DFT results

We ran PBE on a neutral vacancy on the Ir sublattice (site 2 of 2) in Ir2TaZrSi2 (Pmn21) (24-site supercell) and found that its density of states within about 0.4 eV of the Fermi level is 0.528 states/eV per atom. We ran r2SCAN+D3(BJ) on a Ga-for-Sn substitution in SnZrSe4 (P-3m1) (sublattice concentration 1/4) and found that its substitution energy is 0.7 eV. We ran HSEsol on a two-dimensional (2D) nanosheet of 1T-stannic selenide (2 monolayers) and found that its electron affinity is 5.3 eV. Experiment gives SnSe2 (P-3m1) an electron affinity of 5.18 eV (n-type). We ran HSE06@PBE on CaFCl (P3m1) and found that its calculated smallest direct gap is 6.743 eV. When the PdPtSi2 (010) surface (Pmc21) (18.0 Å thick layer) is calculated with r2SCAN+SOC, the density of states within about 0.2 eV of the Fermi level is 0.388 states/eV per atom. We ran PBEsol on Mg3Cd3Zn6Se8S4 (Cm) and found that its volume is 24 Å³ per atom. When In2Ga2Al2Sb5As (Pm) is calculated with PBEsol, the volume is 30 Å³ per atom. When HgZnS2 (P3m1) is calculated with PBEsol, the calculated gap between filled and empty levels is 0.174 eV. When the InCuPI (11-20) surface (R3m) (18.6 Å thick layer) is calculated with MACE-MPA-0 (machine-learned potential), the surface energy is 0.3 J/m². We ran PBEsol on a Br-for-Te substitution in a sheet of MoSTe (sublattice concentration 1/12) (remark: doubtful) and found that its work function is 4.8 eV. When RbK2TaO8 (I-4) is calculated with PBEsol (remark: doubtful), the hole mass (harmonic mean over directions) is 3.882 m_e. We ran AM05 on a neutral vacancy on the W sublattice in ordered W0.5Mo0.5O3 (P4mm) (32-site supercell) (remark: doubtful: the moment doesn't fit the electron count, so bands are partly filled on this k-mesh) and found that its net spin moment of the cell is 4.115 μB and its largest spin moment on one atom is 1.504 μB. When the hexagonal Laves phase Al2Hf (10-10) surface (13.6 Å thick layer) is calculated with PBEsol, the density of states within about 0.2 eV of the Fermi level is 0.469 states/eV per atom. We ran PBEsol on the MnSbS2Br (010) surface (C2/m) (7.6 Å thick layer) and found that its magnetic moment is 1.0 μB per atom. We ran PBEsol on Pd2NaO3 (R-3m) (remark: doubtful: it includes the strain energy of another functional's geometry) and found that its formation energy is -0.8 eV per atom. When a two-dimensional (2D) nanosheet of ordered GeS0.5Se0.5 (Pm) (number of layers: 1) is calculated with LDA, the hole mass (harmonic mean over directions) is 0.286 m_e. We ran PBE on the (001) surface of NiH (Fm-3m) (11.2 Å film) and found that its distance between the film's outermost nuclei is 9.637 Å and its shortest distance between two atoms is 1.768 Å. When ordered InSb0.5As0.5 (P-4m2) is calculated with HSE06 (remark: doubtful: it includes the strain energy of another functional's geometry), the energy of mixing from InAs and InSb in the F-43m structure is 21.91 meV/atom. We ran BLYP on the distrontium copper trioxide (100) surface (Immm) (3.6 Å thick layer) (remark: doubtful: it includes the strain energy of another functional's geometry) and found that its surface energy is 0.9 J/m². We ran LDA on the (001) surface of Ruddlesden-Popper Ba2PbO4 (I4/mmm) (19.9 Å film) and found that its ionization energy is 3.8 eV. When Mo3ReS8 (Pmm2) is calculated with PBE+D3(BJ), the bulk modulus is 57 GPa. When ordered CdSe0.5Te0.5 (P3m1) is calculated with r2SCAN, the volume is 32 Å³ per atom. We ran LDA on a neutral Se vacancy (next to 1 Sn and 2 Ta) in TaSnSe4 (P2/m) (24-atom cell, from the pure elements) (remark: doubtful: it includes the strain energy of another functional's geometry) and found that its formation energy is 1.7 eV. When Cs2Pb2IBr5 (I4/mmm) is calculated with PBE, the transverse speed of sound in a polycrystal is 1.313 km/s and the elastic Debye temperature is 123.2 K. We ran r2SCAN on a neutral vacancy on the Si sublattice (site 2 of 2) in ordered Sn0.25Si0.75O2 (C2/m) (48-site supercell) and found that its mean outward shift of the defect site's first shell of neighbours is 0.112 Å and its largest shift of a host atom is 0.242 Å. When a slab cut parallel to the (110) plane of mercury(II) selenide (ca. 9 Å thick, outermost selenium exchanged for tellurium) is calculated with HSE06, the electron affinity is 4.0 eV. We ran PBEsol on full-Heusler SnCo2Ti and found that its lattice constant a is 6.005 Å, its density is 8.724 g/cm³, its mean distance to the nearest neighbour is 2.600 Å and its mean distance from Ti to its 8 nearest neighbours is 2.600 Å. When SnCo2Ti (Fm-3m) is measured, a = 6.066 Å (L2_1 Heusler, 300 K) and the density is 8.49 g/cm³ (AlCu2Mn type, X-ray density). When ordered Cd0.8Zn0.2S0.4Se0.6 (Imm2) is calculated with optB88-vdW, the electron effective mass is 0.08 electron masses. When a N-for-S substitution in ordered NbS0.5Se1.5 (P3m1) (sublattice concentration 1/4) is calculated with optB88-vdW (remark: doubtful), the density of states within about 0.4 eV of the Fermi level is 0.671 states/eV per atom. We ran LDA on the GaTlPAs (11-20) surface (P3m1) (8.2 Å thick layer) and found that its calculated smallest direct gap is 0.982 eV. When PtHfSSe3 (Pm) is calculated with PBE+D3(BJ), the lowest optical phonon at the zone centre (negative if imaginary) is 71.46 cm⁻¹. We ran PET-OMAD-S (machine-learned potential) on hexagonal cadmium(II) telluride and found that its volume is 34 Å³ per atom. Measurements on CdTe (F-43m) find a volume of 34.01 Å³/atom (diffraction).